GGA-PBEsol run on CoNi₃Cu₂ (space group P3m1), +2.4% [11-20] uniaxial strain finished: total magnetic moment per atom = 0.53 μ_B/atom
HSE06 run on ordered La₄SbTe₂Se₀.₅S₀.₅ (space group C2/m) finished: average DOS within approximately ±0.4 eV of the Fermi level = 0.398 states/eV per atom
HSE06 run on CrPd₂O₆ (space group C2/m), AFM, alternating (110) planes finished: computed bandgap = 1.72 eV
CAM-B3LYP run on CaAlF5 (space group Immm) finished: computed bandgap = 12.59 eV
HSE06 run on Ca₃Sn₂GeF₁₈ (space group R32) finished: onset of the high-absorption region (α ≥ 10/μm) = 8.696 eV, reflectance at 589 nm = 2.630 %, 589 nm refractive index = 1.387, extinction coefficient at 589 nm = 0.000, 193 nm refractive index = 1.464, extinction coefficient at 193 nm = 0.000
r²SCAN+D3(BJ)-ATM+SOC run on C₂H₆Cd (space group P2₁/c), +4.5% [010]/[100] shear strain finished: computed direct band gap = 4.248 eV
MS-PBEl run on Sc₅Pt₄Zn (space group P4/mmm) finished: average DOS within approximately ±0.2 eV of the Fermi level = 0.509 states/eV per atom
r²SCAN+SOC run on MgTi₄N₅ (space group Immm) (remark: doubtful: it includes the strain energy of another functional's geometry) finished: ΔHf = -1.81 eV atom⁻¹
GGA-PBEsol run on Cs2ScI5 (space group P4/mmm), -1.5% uniaxial strain along [001] finished: cell volume per atom = 47.3 Å3/atom
MACE-MPA-0 (machine-learned potential) run on AuNiS₂ (space group C2/c) finished: lowest optical phonon frequency at Γ (imaginary shown as negative) = 46.17 cm⁻¹
PET-OMAD-S+D3(BJ) (machine-learned potential) run on SrPbMgH₆ (space group P3m1), +2.4% [0001]/[1-100] shear strain finished: E(ε) − E(0) = 0.630 meV atom⁻¹, shear stress component = 0.773 GPa
AM05 run on Ti3Al (space group P63/mmc) (remark: doubtful: it includes the strain energy of another functional's geometry) finished: ΔHf = -0.29 eV atom⁻¹ [expt.: formation enthalpy -100 kJ/mol]